{"compound": "LuAgTe2", "space_group": "No. 156", "method": "r²SCAN+rVV10", "volume [Å³ per atom]": 30.5}
{"compound": "WRe2Se4", "space_group": "No. 2", "method": "r²SCAN+rVV10", "net moment [μB per atom]": 0.00}
{"compound": "zavaritskite (BiOF)", "expt.": "volume = 14.66 Å³/atom (diffraction)", "method": "r²SCAN+rVV10", "volume [Å³ per atom]": 14.3}
{"compound": "Nb5AuSb2", "space_group": "P-4m2", "method": "PBEsol", "volume [Å³ per atom]": 18.2}